Benchmark for Na2CrCl4 (P21/c)

Volume
- lab: 22.69 Å³/atom (diffraction)
- calculated, r2SCAN: 22.48 Å³/atom
- calculated, r2SCAN+rVV10: 21.89 Å³/atom
- calculated, r2SCAN+U: 22.54 Å³/atom
- calculated, r2SCAN+U+rVV10: 21.96 Å³/atom
- calculated, PBE: 23.48 Å³/atom

Néel temperature
- lab: 8.5 K (give or take 0.5, from the heat capacity, on a polycrystal)
- calculated, r2SCAN+U: 5.9 K
- calculated, r2SCAN+U fit to orders, Monte Carlo: 6 K